{"formula": "SnZnAg2S3", "sg": "Ima2, no. 46", "xc": "r2SCAN+rVV10", "magnetization M [Bohr magnetons per atom]": 0.00}
{"formula": "Ti3B2", "sg": "Pnnm, no. 58", "xc": "DFT (r2SCAN)", "calculated density [g/cm³]": 4.56, "decomposition energy ΔE_d (compound minus competing phases) [meV atom⁻¹]": 18, "cohesive energy [eV atom⁻¹]": 5.98, "density of states at the Fermi level [per eV per atom]": 0.52}
{"formula": "Be5Pd4Co3", "sg": "P4/mmm, no. 123", "xc": "DFT (r2SCAN)", "rigidity modulus [GPa]": 92, "tensile modulus [GPa]": 236}
{"formula": "AlInSe2", "sg": "I-42d, no. 122", "xc": "r2SCAN+rVV10", "magnetization M [Bohr magnetons per atom]": 0.00}
{"formula": "V2TiO4", "sg": "Fd-3m, no. 227", "xc": "DFT (r2SCAN)", "ΔH_f [eV atom⁻¹]": -2.77}
{"formula": "PdMn3", "sg": "Pm-3n, no. 223", "case": "(310) surface", "xc": "DFT (r2SCAN)", "surface energy σ [J/m^2]": 1.71}
{"formula": "Al3Au2Si5", "sg": "P3, no. 143", "xc": "DFT (r2SCAN)", "calculated density [g/cm³]": 5.29, "decomposition energy ΔE_d (compound minus competing phases) [meV atom⁻¹]": 80, "cohesive energy [eV atom⁻¹]": 4.24, "density of states at the Fermi level [per eV per atom]": 0.19}
{"formula": "MoCu2O5", "sg": "I41/a, no. 88", "xc": "r2SCAN+U", "calculated density [g/cm³]": 5.37, "decomposition energy ΔE_d (compound minus competing phases) [meV atom⁻¹]": 60}
{"formula": "Rb7InGe8Te12", "sg": "R3", "case": "no spin", "xc": "r2SCAN+rVV10", "ΔH_f [eV atom⁻¹]": -0.49}
{"formula": "AuPdV", "sg": "Imm2, no. 44", "case": "(110) surface", "xc": "DFT (r2SCAN)", "work function Φ [eV]": 4.46}
{"formula": "AlN2O6F", "sg": "P-1, no. 2", "xc": "r2SCAN+rVV10", "magnetization M [Bohr magnetons per atom]": 0.00}
{"formula": "KNi6O12", "sg": "I4/m", "xc": "DFT (r2SCAN)", "volume [Å3/atom]": 10.0}
{"formula": "Mn4TaSc", "sg": "F-43m, no. 216", "xc": "DFT (LDA)", "remark": "the magnetic order is undecided", "largest atom-resolved magnetic moment [Bohr magnetons]": 0.49, "magnetisation μ_0M [T]": 0.29, "absolute spin polarisation at the Fermi level [%]": 20, "ferromagnetic stabilization energy relative to the lowest competing magnetic order [meV per magnetic atom]": 4}
{"formula": "ZrAg3Si", "sg": "Cmcm", "xc": "DFT (r2SCAN)", "ΔH_f [eV atom⁻¹]": -0.15}
{"formula": "Cu2O5S", "sg": "C2/c, no. 15", "xc": "hybrid DFT (HSE06)", "volume [Å3/atom]": 10.9, "experiment": "Cu2O5S (C2/m): volume 11.94 Å³/atom (diffraction)"}
{"formula": "B8 BeSe", "xc": "DFT (r2SCAN)", "ΔH_f [eV atom⁻¹]": -0.37}
{"formula": "Sr2AuHgGeAs", "sg": "Pmma", "xc": "r2SCAN+rVV10", "rigidity modulus [GPa]": 35, "tensile modulus [GPa]": 88}
{"formula": "Ga2LaP3", "sg": "Cmc21, no. 36", "xc": "r2SCAN+rVV10", "calculated density [g/cm³]": 4.29, "decomposition energy ΔE_d (compound minus competing phases) [meV atom⁻¹]": 214, "cohesive energy [eV atom⁻¹]": 4.22}
{"formula": "NbScNi2O6", "sg": "Pc, no. 7", "xc": "r2SCAN+U", "magnetization M [Bohr magnetons per atom]": 0.00}
{"formula": "Fe6TaZr2", "sg": "P-3m1, no. 164", "xc": "DFT (PBEsol)", "ΔH_f [eV atom⁻¹]": -0.25}
{"formula": "CoNi2S6", "sg": "Pnnm, no. 58", "xc": "DFT (r2SCAN)", "magnetization M [Bohr magnetons per atom]": 0.00}
{"formula": "VLa2O5", "sg": "P-1, no. 2", "xc": "r2SCAN+U", "ΔH_f [eV atom⁻¹]": -3.31}
{"formula": "MnIrO4", "sg": "I41md", "xc": "r2SCAN+U", "volume [Å3/atom]": 10.1}
{"formula": "RbPO3", "sg": "P212121, no. 19", "xc": "DFT (r2SCAN)", "ΔH_f [eV atom⁻¹]": -2.44, "experiment": "RbPO3 (P21/c): formation enthalpy -1237 kJ/mol, or -2.565 eV/atom (298.15 K, National Bureau of Standards evaluation of decomposition pressures)"}
{"formula": "Cs2NiFeO4", "sg": "P-1", "case": "transition: Néel", "xc": "HSE06 fit to orders", "mean-field Néel temperature T_N from HSE06 energy mapping [K]": 1355, "HSE06 Weiss constant from a fit to ordered spin states [K]": -1338, "width of the magnon spectrum from mapping HSE06 energies of magnetic orders onto a spin model [meV]": 226, "spin-wave speed c from a spin model fitted to HSE06 energies of magnetic orderings [km s⁻¹]": 52.8}
{"formula": "Cu8Te6F9", "sg": "P1, no. 1", "case": "no spin", "xc": "r2SCAN+rVV10", "volume [Å3/atom]": 18.1}
{"formula": "Bi2Au3Cs3", "sg": "Ibam, no. 72", "xc": "DFT (r2SCAN)", "magnetization M [Bohr magnetons per atom]": 0.00}
{"formula": "Ca3ScAlSb4", "sg": "C2/m", "xc": "DFT (r2SCAN)", "calculated density [g/cm³]": 4.35, "decomposition energy ΔE_d (compound minus competing phases) [meV atom⁻¹]": 71, "cohesive energy [eV atom⁻¹]": 3.65, "density of states at the Fermi level [per eV per atom]": 0.01}
{"formula": "Cu2KCl4F", "sg": "P4/mmm, no. 123", "xc": "DFT (r2SCAN)", "largest atom-resolved magnetic moment [Bohr magnetons]": 0.60, "magnetisation μ_0M [T]": 0.00, "absolute spin polarisation at the Fermi level [%]": 0.00, "ferromagnetic stabilization energy relative to the lowest competing magnetic order [meV per magnetic atom]": -44}
{"formula": "CrNiC", "sg": "Pc", "xc": "DFT (r2SCAN)", "ΔH_f [eV atom⁻¹]": 0.07}
{"formula": "Ba3Y2Ir2O12", "sg": "Pn-3m", "xc": "hybrid DFT (HSE06)", "computed energy gap [eV]": 1.45}
{"formula": "CaMgO2", "sg": "P21/c", "xc": "DFT (r2SCAN)", "volume [Å3/atom]": 12.3}